Simulation summary

Within r²SCAN+rVV10, NHCl [P2] is found to have an E$_{form}$ of -0.1 eV atom⁻¹.
Hg$_2$PuF$_8$ [C2] was studied in DFT-r2SCAN, where its E$_{form}$ equals -2.6 eV atom⁻¹.
Within DFT-r2SCAN, Eu$_2$OI$_2$ [Ibam] is found to have an E$_{form}$ of -2.4 eV atom⁻¹.
Li$_3$(SO$_4$)Br [P6$_3$mc] was studied in DFT-PBE, where its E$_{form}$ equals -1.8 eV atom⁻¹.
NiTa$_2$SeS$_4$ [Cmcm] was studied in r²SCAN+rVV10, where its E$_{form}$ equals -1.0 eV atom⁻¹.
SrEuCl$_2$F$_2$ [P4/nmm] was studied in DFT-r2SCAN, where its E$_{form}$ equals -3.6 eV atom⁻¹.
YMg$_3$Pt$_3$Sn$_2$ [Amm2] was studied in DFT-PBE, where its E$_{form}$ equals -0.8 eV atom⁻¹.
Within DFT-r2SCAN, 15R-ZnS [R3m] is found to have an E$_{form}$ of -1.0 eV atom⁻¹. When ZnS (phase not stated) is measured, the formation enthalpy is -205.6 kJ/mol, or -1.065 eV/atom (298 K).
scheelite-type KReO$_4$ was studied in DFT-PBE, where its E$_{form}$ equals -1.9 eV atom⁻¹. In experiments on it, the formation enthalpy is -264.02 kcal/mol, or -1.9082 eV/atom (298 K).
Within DFT-r2SCAN, LiMnB4 [P6/mmm] is found to have an E$_{form}$ of -0.2 eV atom⁻¹.
Within r²SCAN0, Li5BrF4 [I4/m] is found to have an E$_{form}$ of -2.8 eV atom⁻¹.
Within DFT-r2SCAN, ZrBe2 [I41/amd] is found to have an E$_{form}$ of -0.1 eV atom⁻¹.
Pb$_3$La$_2$Nd$_4$O$_6$ [I4/mmm] was studied in DFT-r2SCAN, where its E$_{form}$ equals -2.7 eV atom⁻¹.
Within PBE0, Li$_2$CO$_3$ [Cmc2$_1$] is found to have an E$_{form}$ of -2.0 eV atom⁻¹. In the lab, Li2CO3 (C2/c) shows a formation enthalpy of -1215.9 kJ/mol (298 K).
NaBaPtH$_3$ [P6$_3$/mmc] was studied in DFT-HSE06, where its E$_{form}$ equals -0.5 eV atom⁻¹.
Within DFT-r2SCAN, B20 NiSi [P2$_1$3] is found to have an E$_{form}$ of -0.4 eV atom⁻¹. In the lab, NiSi (Pnma) shows a formation enthalpy of -86.3 kJ/mol, or -0.447 eV/atom.
SbAs$_3$Se$_6$ [Pm] was studied in r²SCAN+rVV10, where its E$_{form}$ equals -0.1 eV atom⁻¹.
Within DFT-r2SCAN, Pb$_2$MnTiO$_6$ [I4mm] is found to have an E$_{form}$ of -2.1 eV atom⁻¹.
Within r²SCAN+U, Mg$_2$Mn$_2$CrO$_8$ [C2/m] is found to have an E$_{form}$ of -2.2 eV atom⁻¹.
Within DFT-r2SCAN, TaNbCo [Fmmm] is found to have an E$_{form}$ of -0.1 eV atom⁻¹.
Within DFT-r2SCAN, BNTe3 [P321] is found to have an E$_{form}$ of -0.5 eV atom⁻¹.
Within r²SCAN+rVV10, K$_2$CuF$_4$ [Cmce] is found to have an E$_{form}$ of -2.6 eV atom⁻¹.
Within DFT-r2SCAN, Co$_2$Ni$_2$Be$_3$P [P$\bar{4}$m2] is found to have an E$_{form}$ of -0.4 eV atom⁻¹.
Within DFT-PBE, TiPdSb [F-43m] is found to have an E$_{form}$ of -0.5 eV atom⁻¹.